First-principles data

According to HSE06, Ti6HfNb2In3 in Cmmm has an electronic density of states near the Fermi level (within about 0.4 eV) of 0.746 states/eV per atom.
According to r2SCAN, MoAlSi in Fdd2 has an electronic density of states near the Fermi level (within about 0.2 eV) of 0.550 states/eV per atom, a polarization-averaged intraband plasma energy of 3.374 eV and a product of resistivity and electron mean free path, averaged over directions of 15.45 10⁻¹⁶ Ω m².
According to PBEsol, Ca2ZnO3 in Pnma (remark: doubtful) has a m_h* (harmonic average over directions) of 5.450 m0.
According to r2SCAN+rVV10, Ni2Ta4S7O5 in Amm2 (remark: doubtful: it includes the strain energy of another functional's geometry) has a formation enthalpy of -1.53 eV per atom.
At the LDA level, ordered Si0.5Ge0.5 in Pmma shows a V/N of 20.9 Å3/atom.
At the HSE06 level, K2RbSc3Te6 in Cm shows a calculated E_gap of 1.68 eV.
At the PBEsol+D3 level, Mg2SnZnO4 in Pmm2 shows a V/N of 11.7 Å3/atom.
When GeS (Pnma) is measured, the volume is 20.48 Å³/atom (diffraction). At the r2SCAN+rVV10 level, GeS in P4/nmm shows a V/N of 20.7 Å3/atom.
According to optB86b-vdW, NbZr5C6 in P-3m1 has an electronic density of states near the Fermi level (within about 0.4 eV) of 0.228 states/eV per atom.
According to PET-OMat-S (machine-learned potential), FePbF6 in R-3 has a G_VRH of 14.91 GPa, a Young's modulus (Voigt–Reuss–Hill average) of 31.69 GPa, an elastic stiffness c11 of 32.82 GPa, an elastic stiffness c12 of -13.44 GPa, an elastic stiffness c13 of 12.84 GPa and an elastic stiffness c33 of 43.28 GPa.
According to PBEsol, ordered BeS0.5Se0.5 in P-4m2 (at 3 GPa) has a V/N of 15.0 Å3/atom.
At the MACE-MPA-0 (machine-learned potential) level, Pt4Ag6LiAu in I4/mmm shows a lowest zone-center optical phonon frequency (negative if imaginary) of 43.23 cm⁻¹.
At the r2SCAN level, BiCrF6 in R-3 (remark: without LO-TO splitting) shows a highest-frequency Γ mode without LO–TO splitting of 577 cm⁻¹.
According to PBEsol, SrZr2Pt2 in I4/mmm has a calculated E_gap of 0.00 eV.
According to HISS, At2I in C2 has a calculated E_gap of 1.68 eV.
At the vdW-DF2 level, ScGe in P21/m shows a V/N of 20.6 Å3/atom.
According to r2SCAN+SOC, FrLiCdTeSe in C2221 has a calculated E_gap of 1.78 eV.
At the PBEsol level, SrHfPt2 in P4/mmm shows an electronic density of states near the Fermi level (within about 0.2 eV) of 0.546 states/eV per atom and a mean carrier speed at the Fermi energy of 5.048 10⁵ m/s.
According to rSCAN, GaAl2P3 in P3m1 (+3% uniaxial strain along [0001]) has a calculated lowest direct bandgap of 2.505 eV.
At the r2SCAN+rVV10 level, Sr3MoO6 in C2/m (on the lattice of Ba3MoO6) shows a calculated E_gap of 2.47 eV.
According to PET-MAD-S 1.6 (machine-learned potential), CaCP2 in R-3m (remark: without LO-TO splitting) has a highest-frequency Γ mode without LO–TO splitting of 1396 cm⁻¹.
At the v2-sregTM level, MnPt8 in I4/mmm shows a net magnetic moment μ of 0.55 Bohr magnetons per atom.
At the PBEsol level, Au3Ag in I4/mmm shows a V/N of 16.9 Å3/atom.
According to r2SCAN, NbTiGeSi3 in C2 (on the lattice of HfTiGeSi3) has an electronic density of states near the Fermi level (within about 0.2 eV) of 0.272 states/eV per atom, a polarization-averaged intraband plasma energy of 4.103 eV and a product of resistivity and electron mean free path, averaged over directions of 21.96 10⁻¹⁶ Ω m².